{"formula": "CrTiHfN3", "sg": "Imm2", "xc": "HSE03", "magnetic moment [μ_B/atom]": 0.43}
{"formula": "PbO-type iron telluride", "case": "atomically thin sheet, thickness of 3 layers", "xc": "r²SCAN+rVV10", "magnetic moment [μ_B/atom]": 1.23}
{"formula": "CoNiCu", "sg": "Imm2", "case": "(010)-oriented surface, 8.8-Å-thick slab", "xc": "r²SCAN", "magnetic moment [μ_B/atom]": 0.85}
{"formula": "spinel FeSc2S4", "xc": "PBEsol", "magnetic moment [μ_B/atom]": 0.57}
{"formula": "PdNi", "case": "(110) thin film, approx. thickness: 9 Å, orientation: {100} (parent cubic basis)", "xc": "r²SCAN", "magnetic moment [μ_B/atom]": 0.63}
{"formula": "PdNi3", "sg": "Pmmm", "xc": "r²SCAN", "magnetic moment [μ_B/atom]": 0.68, "experiment": "Ni0.75Pd0.25 (alloy, Fm-3m): saturation moment per atom = 0.59 μB"}
{"formula": "HfTiSi2", "case": "(010) film, about 10 Å thick (on the ordered crystal's own axes), with Nb for the outermost Hf", "xc": "PBE", "magnetic moment [μ_B/atom]": 0.06}
{"formula": "CrTaC2", "sg": "R-3m", "xc": "PBE", "magnetic moment [μ_B/atom]": 0.43}